calcite-type iron borate, Si_B defect, 25% Si doping by r2SCAN+rVV10 (remark: not the ground state) -> density of states within about 0.4 eV of the Fermi energy 0.441 states/eV per atom, spin polarisation near the Fermi level -100 %, net spin magnetic moment per cell 19 μB, maximum site-projected spin moment 4.123 μB
HfNi3 (R-3m), (0001) surface, 12.7 Å film by PBEsol -> density of states within about 0.2 eV of the Fermi energy 0.380 states/eV per atom
NaAlGe (P4/nmm), (100) surface, 4.2 Å film by RPBE -> IP 3.05 eV
tetragonal platinum dialuminide (PtAl2) (I4/mcm, tetragonal), (100) face, slab thickness = 6.1 Å by PBEsol (remark: doubtful) -> density of states within about 0.2 eV of the Fermi energy 0.483 states/eV per atom
tetragonal thorium oxysulfide (ThOS) (P4/nmm, tetragonal), (100) face, slab thickness = 3.9 Å by HSE06 -> calculated Eg 4.45 eV [measured: ThOS (P4/nmm): optical gap 2.22 eV (at an unstated temperature, by optical absorption, on a single crystal)]
InSbSeTe2 (R3m), sheet, 1 layer by LDA (remark: doubtful) -> electron affinity χ 4.60 eV
orthorhombic GeSi3 (Amm2, orthorhombic), V_Si× defect (next to 4 Si), 32-atom supercell at +0.75% equibiaxial strain parallel to (11-20), Ge-rich growth conditions by PET-OMat-S (machine-learned potential) -> defect formation enthalpy ΔHf 3.42 eV
tetragonal NaScHgCd (P4mm, tetragonal), (110) face, slab thickness = 7.4 Å by revPBE -> density of states within about 0.2 eV of the Fermi energy 0.917 states/eV per atom
trigonal HgZnSe2 (P3m1, trigonal), (11-20) face, slab thickness = 6.2 Å by PBEsol -> electron affinity χ 4.22 eV
monoclinic Al3SbP2 (Cc, monoclinic), V_Sb× defect, 36-atom simulation cell by r2SCAN -> net spin magnetic moment per cell 0.999 μB, maximum site-projected spin moment 0.124 μB
trigonal In8AsP3Sb4 (P3m1, trigonal) by PET-OMAD-S (machine-learned potential) -> volume per atom 30.2 Å3/atom
Cu2Sb-type MnAlGe (P4/nmm), (100) surface, 5.8 Å film by PBEsol -> density of states within about 0.2 eV of the Fermi energy 0.773 states/eV per atom, spin polarisation near the Fermi level -20.75 %, maximum site-projected spin moment 2.332 μB